Simulation summary

[HSE03] Pd4AgAl5 [P4/mmm]: mean atomic volume = 15 Å3/atom
[DFT-LDA] Al6N2P2SbAs [P1]: density of states within about 0.4 eV of the Fermi energy = 0.078 states/eV per atom
[r2SCAN+rVV10] CaSc2ZrO6 [R-3]: mean atomic volume = 14 Å3/atom
[bond-order (force field)] zinc-blende cadmium selenide, uniaxial strain ε = +1.5% along [110]: mean atomic volume = 28 Å3/atom; vs observed: unstrained CdSe (P63mc): volume 28.05 Å³/atom (diffraction)
[optB88-vdW] ZnN6 [C2]: E_form = 0.2 eV/atom; vs observed: ZnN6 (phase not stated): formation enthalpy 50.8 kcal/mol
[HSE06 hybrid DFT] TaWMoRh [P4mm]: E_form = -0.1 eV/atom
[DFT (PBEsol)] CrB-type scandium monosilicide, P = 2.5 GPa: density of states within about 0.2 eV of the Fermi energy = 0.512 states/eV per atom, Fermi-surface average of v_F = 4.354 10⁵ m/s
[r2SCAN meta-GGA] TiPtHg [P4/nmm], +2.4% shear strain between [100] and [001]: density of states within about 0.2 eV of the Fermi energy = 0.787 states/eV per atom, E(ε) − E(0) = 0.982 meV/atom, shearing stress = 0.778 GPa
[r2SCAN meta-GGA] zinc cyanamide [I-42d], uniaxial strain ε = -1.5% along [110]: static ε_r = 7
[MACE-MPA-0 (machine-learned potential)] Pb2TiSnO6 [P4mm]: mean atomic volume = 14 Å3/atom
[r2SCAN+SOC] CsTlTiCl5Br [Imm2] (remark: doubtful): effective mass of electrons = 2.57 m_0
[HSE06+D3] HgGaSeI [P3m1]: mean atomic volume = 30 Å3/atom
[DFT (PBEsol)] PdNiIn2 [Fm-3m]: bulk resistivity at room temperature = 12 μΩ cm
[DFT (PBEsol)] ordered In0.25Al0.75As [Cm]: mean atomic volume = 24 Å3/atom
[DFT (PBEsol)] Mo2RuIr5Al4 [I4/mmm], uniaxial strain ε = -0.8% along [100]: wavenumber of the lowest-lying optical phonon at the Brillouin zone centre (negative if imaginary) = 102.0 cm-1
[DFT (PBEsol)] RuAl7 [Pmmm]: wavenumber of the lowest-lying optical phonon at the Brillouin zone centre (negative if imaginary) = 106.2 cm-1
[DFT-LDA] YAgOSe [R-3m]: mean atomic volume = 18 Å3/atom
[HSEsol] TiCrSi3C5 [P3m1] (remark: doubtful): directionally averaged hole effective mass (harmonic mean) = 0.776 m_0
[MACE-MPA-0 (machine-learned potential)] NbTiFe [Imma] (remark: doubtful: it relaxed to a cell whose proportions differ from the given one's by over 8%): Hill shear modulus = 51.94 GPa, VRH Young's modulus = 141.4 GPa, ν (Hill average) = 0.361, longitudinal sound velocity v_l (polycrystalline) = 5.755 km/s, polycrystalline shear wave velocity = 2.680 km/s, Debye characteristic temperature from elastic data = 363.9 K
[PET-MAD-S 1.6 (machine-learned potential)] Zr4Ta3TiGe4 [I-42m]: mean atomic volume = 19 Å3/atom
[HSE06 hybrid DFT] ZrTa2CN2 [I4mm]: theoretical electronic band gap = 0.0 eV
[DFT (PBEsol)] Hf4RhZn [P4/mmm], +1% biaxial strain in the (001) plane: density of states within about 0.2 eV of the Fermi energy = 0.612 states/eV per atom, E(ε) − E(0) = 1.929 meV/atom, mean biaxial stress (tension positive) = 1.776 GPa
[DD-PBE0] YHBrI [P6_3mc], P = 1 GPa: theoretical minimum direct band gap = 4.590 eV
[r2SCAN meta-GGA] Ca2HfNbSb4 [P2/m] (remark: without LO-TO splitting): highest phonon wavenumber at q = 0 (without LO–TO splitting) = 207 cm-1
[MACE-MPA-0 (machine-learned potential)] CdGeO3 [R-3c]: Hill shear modulus = 78.90 GPa, VRH Young's modulus = 206.1 GPa, highest Γ-point phonon frequency of the simulation cell = 674.2 cm-1, ν (Hill average) = 0.306, longitudinal sound velocity v_l (polycrystalline) = 6.267 km/s, polycrystalline shear wave velocity = 3.312 km/s; vs observed: CdGeO3 (garnet): longitudinal speed of sound 5.77 km/s (polycrystal, sample density 6.50 g/cm3), transverse speed of sound 2.95 km/s (polycrystal, sample density 6.50 g/cm3)
[AM05] Ta2NbRu6Pt3 [C2/m] (remark: doubtful: it includes the strain energy of another functional's geometry): E_form = -0.4 eV/atom
[WC] CsLi2BiBr6 [R-3]: theoretical electronic band gap = 3.3 eV
[DD-r2SCANH] LiAgSc2S4 [I-4]: theoretical minimum direct band gap = 4.079 eV
[DFT (PBEsol)] CoAlSi [P2_1/m], P = 9 GPa: mean atomic volume = 13 Å3/atom
[HSE06 hybrid DFT] ordered Zr2.5Ti0.5Sn [I4/mmm]: mean atomic volume = 21 Å3/atom
[DFT (PBEsol)] Ba4CdTe5 [I4/mmm] (remark: doubtful): average electronic part of the relative permittivity = 8.291, zero-frequency electronic refractive index (directional average) = 2.880
[EV93] Sc2In3AlN6 [Cmmm]: average electronic part of the relative permittivity = 8.607, zero-frequency electronic refractive index (directional average) = 2.934